Simulation summary

| Crystal | Space group | Case | Theory | Remark | Result | expt. |
|---|---|---|---|---|---|---|
| (110) FeMnNiPd surface | #99 | 5.7 Å film | DFT (PBEsol) | - | nearest-neighbor distance averaged over all atoms 2.460 Å; film thickness t from the outermost nuclear positions 4.165 Å; closest atom–atom distance 2.373 Å | - |
| Ta2O5 | Cmmm | - | r2SCAN meta-GGA | doubtful: it includes the strain energy of another functional's geometry | ΔEf -3.10 eV per atom | Ta2O5 (phase not stated): formation enthalpy = -2050 kJ/mol (293 K) |
| NiSi2 | Fm-3m | (110) surface, 7.7 Å film | DFT (PBE) | - | surface energy σ 1.09 J/m^2 | - |
| GaLaO3 | #74 | - | DFT (PBEsol) | - | a-axis lattice constant 5.466 Å; lattice parameter b 7.734 Å; cell parameter along the c axis 5.531 Å | - |
| (010) MnP-type GePt surface | - | 3.7 Å film | DFT (PBEsol) | - | nearest-neighbor distance averaged over all atoms 2.532 Å; film thickness t from the outermost nuclear positions 2.853 Å; closest atom–atom distance 2.532 Å | - |
| (100) CoFe2 surface | #69 | 7.0 Å film | DFT (PBEsol) | - | nearest-neighbor distance averaged over all atoms 2.357 Å; film thickness t from the outermost nuclear positions 5.527 Å; closest atom–atom distance 2.333 Å | - |
| Cd2S3Zn | #44 | neutral missing cadmium atom, 30-atom cell | DFT (PBE) | doubtful: the moment doesn't fit the electron count, so bands are partly filled on this k-mesh | calculated maximum gap around the Fermi energy 1.349 eV; calculated E_gap (HOMO-LUMO) 0.000 eV | - |
| TiRe | - | (010) film, about 9 Å thick ({110} on the underlying cubic axes) | DFT (PBE) | - | a-axis lattice constant 3.102 Å; lattice parameter b 4.318 Å; nearest-neighbor distance averaged over all atoms 2.639 Å; thickness between the outermost atoms 7.000 Å | - |
| (010) Si4TiZr surface | #38 | 5.4 Å film | DFT (PBEsol) | - | surface energy σ 2.24 J/m^2 | - |
| (11-20) As2CoNi surface | #164 | 7.2 Å film | vdW-DF-C09 | - | workfunction 4.92 eV | - |
| O2Ti | #154 | - | r2SCAN meta-GGA | - | volume per atom 19.8 Å^3/atom | O2Ti (P42/mnm): volume = 10.41 Å³/atom (diffraction) |
| rhombohedral Sb2Se3 | - | - | PBE+D3(BJ) | - | ΔEf -0.27 eV per atom | Sb2Se3 (Pnma): formation enthalpy = -127.7 kJ/mol (298 K) |
| L10 CoPt | #123 | - | DFT (PBEsol) | - | total magnetic moment per atom 1.13 μB per atom | net moment = 1.2 μB/atom |
| AsB | #194 | - | r2SCAN meta-GGA | doubtful: it includes the strain energy of another functional's geometry | ΔEf 0.29 eV per atom | - |
| In | - | (001)-oriented film, about 7 Å thick, with Al for the outermost In | optB86b-vdW | - | workfunction 3.93 eV | - |
| Sn2SSe | Pmn21 | (100) surface, 8.2 Å film | HSE06 hybrid DFT | - | calculated VBM–CBM gap 1.49 eV | - |
| Cd8Se7Te | #156 | - | r2SCAN meta-GGA | - | harmonic average of the effective mass of holes over crystal directions 0.254 m0 | - |
| (010) AlCu2InO4 surface | #12 | 6.2 Å film | DFT (PBE) | - | nearest-neighbor distance averaged over all atoms 1.877 Å; film thickness t from the outermost nuclear positions 4.812 Å; closest atom–atom distance 1.773 Å | - |
| beta-Ge3N4 | #176 | silicon dopant on a germanium site, 1 in 12 | DFT (PBE) | - | calculated maximum gap around the Fermi energy 2.072 eV; calculated E_gap (HOMO-LUMO) 2.072 eV | - |
| NiAs-type CrSb | - | - | AM05 | - | DOS within ~0.2 eV of EF 0.588 states/eV per atom; spin polarization P close to the Fermi level 19.82 %; largest single-site spin moment (m_max) 2.681 μB | ordered moment = 2.7 μB (for Cr, 298 K, neutron diffraction) |
| (100) C4NbW3 surface | #44 | 4.4 Å film | DFT (PBE) | - | DOS within ~0.2 eV of EF 0.769 states/eV per atom | - |
| Al6CuPt2 | #164 | - | PET-MAD-S 1.6 (machine-learned potential) | - | bulk modulus B 114 GPa | - |
| (10-10) CdCoO2 surface | #166 | 5.3 Å film | DFT (PBEsol) | - | surface energy σ 0.75 J/m^2 | - |
| TiWGe | P-62m | (10-10) surface, 6.1 Å film | DFT (PBEsol) | - | DOS within ~0.2 eV of EF 0.945 states/eV per atom | - |
| (010) AlN2Sc surface | #12 | 4.5 Å film | LAK | doubtful: it includes the strain energy of another functional's geometry | surface energy σ 3.13 J/m^2 | - |
| (100) cubic GeTe surface | - | 18.0 Å film | DFT (PBE) | doubtful: the cells may differ in a second way, such as a distortion that only some of them made, so their differences needn't come from the stated change | EA 3.70 eV | GeTe (R3m): electron affinity = 4.2 eV (2e+20 carriers per cm³, from Al-Al2O3-GeTe junction, tunnelling) |
| (110) CsLaSi4 surface | #20 | 6.7 Å film | RPBE+D3+SOC | doubtful: it includes the strain energy of another functional's geometry | surface energy σ 0.18 J/m^2 | - |
| B2O7SrTiY | #146 | - | DFT (PBEsol) | doubtful: the cell and its end members may not have kept one structure | SrTi2B2O7–SrY2B2O7 mixing energy (R32 endmembers as reference) 6.087 meV per atom | - |
| Bi2Te3 | #166 | nanosheet, 1 layer | PBE+D3(BJ) | - | ionisation energy 5.37 eV | Bi2Te3 (R-3m): ionisation energy = 5.3 eV (photoemission threshold) |
| MoNb2O6V | #146 | - | DFT (PBEsol) | - | calculated VBM–CBM gap 0.00 eV | - |
| AlGaN2 | #156 | magnesium dopant on an aluminum site (site 2 of 2), 1 in 8 | DFT (PBE) | doubtful: the moment doesn't fit the electron count, so bands are partly filled on this k-mesh | net μ_spin per cell 0.683 μB; largest single-site spin moment (m_max) 0.117 μB | - |
| ilmenite CdSnO3 | R-3 | (0001) surface, 20.0 Å film | DFT (PBEsol) | - | calculated min. direct gap 1.383 eV | bulk CdSnO3 (ilmenite, R-3): band gap = 3.07 eV |